Simulation summary

Experimentally, CdS2 (Pa-3) has a = 6.303 Å (powder). According to DFT-PBEsol, pyrite-type CdS2 has a cell parameter a of 6.289 Å, a density of 4.714 g/cm3 and an avg. NN distance rNN of 2.278 Å.

According to DFT-PBE, FeReZr (No. 38) has a cell parameter a of 8.383 Å, a cell length b of 5.146 Å and a unit-cell edge length c of 8.947 Å.

According to DFT-PBEsol, Co9Mo (No. 187) (-1.6% biaxial strain in the (0001) plane) has a cell parameter a of 2.472 Å, a unit-cell edge length c of 20.21 Å, a density of 9.723 g/cm3, an avg. NN distance rNN of 2.435 Å, a d_min(Co–first shell) of 2.427 Å and a distance from cobalt to the furthest atom in its first coordination sphere of 2.638 Å.

At the DFT-PBEsol level, CuCoTe4 (No. 14) shows a cell parameter a of 6.420 Å, a cell length b of 6.335 Å, a unit-cell edge length c of 6.330 Å, a density of 8.169 g/cm3, an avg. NN distance rNN of 2.558 Å and a β angle of the conventional unit cell of 91.74 °.

At the DFT-PBE level, LiZnF3 (Cmcm) (at 4 GPa) shows a cell parameter a of 2.909 Å, a cell length b of 9.461 Å, a unit-cell edge length c of 7.374 Å, a density of 4.232 g/cm3, an avg. NN distance rNN of 2.008 Å and a d_min(F–first shell) of 1.975 Å.

At the PBE+D3(BJ) level, Ti3LiSe6 (No. 164) (+1.2% biaxial strain in the (0001) plane) shows a cell parameter a of 3.556 Å, a unit-cell edge length c of 18.00 Å, a density of 5.260 g/cm3, an avg. NN distance rNN of 2.564 Å, a d_min(Ti–first shell) of 2.540 Å and a distance from titanium to the furthest atom in its first coordination sphere of 2.597 Å.

Measurements on SiC (phase not stated) find a density of 3160 kg/m³ (293 K, high purity). At the DFT-PBE level, SiC (No. 186) (started as P63mc (form 1)) shows a cell parameter a of 3.095 Å, a unit-cell edge length c of 40.50 Å, a density of 3.172 g/cm3, an avg. NN distance rNN of 1.895 Å and a minimum distance from Si to any other atom of 1.894 Å.

According to PBE+D3(BJ), WReS2Se2 (No. 187) (-2% uniaxial strain along [1-100]) has a cell parameter a of 3.107 Å, a unit-cell edge length c of 12.70 Å, a density of 9.160 g/cm3, an avg. NN distance rNN of 2.462 Å, a d_min(W–first shell) of 2.395 Å and a distance from tungsten to the furthest atom in its first coordination sphere of 2.409 Å.

According to DFT (r2SCAN), Nb3AsP2 (No. 8) (+2% biaxial strain in the (010) plane) has a cell parameter a of 12.28 Å, a cell length b of 3.332 Å, a unit-cell edge length c of 10.29 Å, a density of 6.827 g/cm3, an avg. NN distance rNN of 2.570 Å and a d_min(P–first shell) of 2.547 Å.

At the PBE+D3(BJ) level, AuAgBr2 (No. 156) (at 2 GPa) shows a cell parameter a of 4.109 Å, a unit-cell edge length c of 13.45 Å, a density of 7.847 g/cm3, an avg. NN distance rNN of 2.721 Å, a d_min(Au–first shell) of 2.761 Å and a distance from gold to the furthest atom in its first coordination sphere of 2.887 Å.

At the PBE+D3(BJ) level, Pt2Se3Te (No. 156) shows a cell parameter a of 3.849 Å, a unit-cell edge length c of 9.706 Å, a density of 10.06 g/cm3 and an avg. NN distance rNN of 2.568 Å.

At the PBE+D3(BJ) level, SnVSe4 (No. 164) shows a cell parameter a of 3.649 Å, a unit-cell edge length c of 23.34 Å, a density of 5.991 g/cm3 and an avg. NN distance rNN of 2.611 Å.

At the DFT-PBEsol level, Sc6YN7 (No. 12) (-1% biaxial strain in the (010) plane) shows a cell parameter a of 13.84 Å, a cell length b of 3.220 Å, a unit-cell edge length c of 7.776 Å, a density of 4.724 g/cm3, an avg. NN distance rNN of 2.206 Å and a d_min(Y–first shell) of 2.306 Å.

At the DFT-PBEsol level, Hg2SSe (Cm) (+0.8% biaxial strain in the (010) plane) shows a cell parameter a of 15.83 Å, a cell length b of 4.212 Å, a unit-cell edge length c of 7.424 Å, a density of 7.777 g/cm3, an avg. NN distance rNN of 2.583 Å and a d_min(S–first shell) of 2.558 Å.

At the PBE+U level, Mn6K2O13 (No. 12) shows a cell parameter a of 15.35 Å, a cell length b of 3.876 Å, a unit-cell edge length c of 8.876 Å and a β angle of the conventional unit cell of 99.80 °.

At the DFT-PBE level, LuYLa2O6 (No. 6) shows a cell parameter a of 5.937 Å, a cell length b of 3.775 Å, a unit-cell edge length c of 6.643 Å, a density of 7.112 g/cm3, an avg. NN distance rNN of 2.268 Å and a β angle of the conventional unit cell of 90.76 °.